DFT results

chalcopyrite zinc tin diphosphide, uniaxially strained by +3% along [001], zero transverse strain | PBE0@PBE | computed smallest direct gap: 2.055 eV [experiment: ZnSnP2 (chalcopyrite, I-42d): band gap 1.45 eV (300 K, direct, undoped)]
Mg<sub>2</sub>In<sub>2</sub>O<sub>5</sub> (P6<sub>3</sub>/mmc, no. 194) | PBE0@PBE | computed smallest direct gap: 3.872 eV
FeSi-type ruthenium monosilicide (P2<sub>1</sub>3, no. 198), biaxially strained by +0.75% in the (110) plane | RPBE | computed smallest direct gap: 0.309 eV [experiment: unstrained RuSi (P213): band gap 0.31 eV (activated resistivity)]
InAlO<sub>3</sub> (R32, no. 155), uniaxially strained by +2.25% along [1-100], zero transverse strain | HSE06@PBE | computed smallest direct gap: 4.232 eV
SnSrTi<sub>2</sub>O<sub>6</sub> (Amm2, no. 38) | TPSS | computed smallest direct gap: 1.859 eV
SnO2 (P6222) | DFT-PBE | computed smallest direct gap: 1.871 eV [experiment: SnO2 (tetragonal, P42/mnm): band gap 3.6 eV]
rubidium trifluorozincate (Pm-3m, no. 221), in the RbCdF<sub>3</sub> lattice | GW (G0W0@PBEsol) | computed smallest direct gap: 6.801 eV
ordered Mg<sub>0.375</sub>Cd<sub>0.5</sub>Hg<sub>0.125</sub>Se (Pm, no. 6), biaxially strained by -2% in the (010) plane | DFT (LDA) | computed smallest direct gap: 0.753 eV
ZrSn<sub>4</sub>S<sub>8</sub>Se<sub>2</sub> (P3m1, no. 156) | PBE+D3(BJ) | computed smallest direct gap: 1.016 eV
CsY<sub>2</sub>CAs (P4mm, no. 99), biaxially strained by -1% in the (001) plane | HSE06@PBE | computed smallest direct gap: 1.349 eV
Cs2GeCl6 (Fm-3m) | DFT (LDA) | computed smallest direct gap: 1.998 eV
ordered Mg<sub>0.25</sub>Zn<sub>0.75</sub>O (P-43m, no. 215), -3% uniaxial strain parallel to [001] | hybrid DFT (HSE06) | computed smallest direct gap: 2.875 eV [experiment: Mg0.25Zn0.75O (alloy, P63mc): band gap 3.83 eV (film, optical absorption)]
Mo2SSe3 (Pmn21) | r2SCAN+D3(BJ) | computed smallest direct gap: 1.382 eV
K6ZnS4 (P63mc) | DFT (r2SCAN) | computed smallest direct gap: 2.456 eV
ordered Ge<sub>0.625</sub>Si<sub>0.375</sub> (P3m1, no. 156), pressurized to 6 GPa | DFT-PBEsol (remark: doubtful: the gap is so narrow that the bands may be crossed or inverted) | computed smallest direct gap: 0.470 eV
HfSSe (P3m1, no. 156), biaxially strained by -3% in the (0001) plane | PBE0 | computed smallest direct gap: 2.633 eV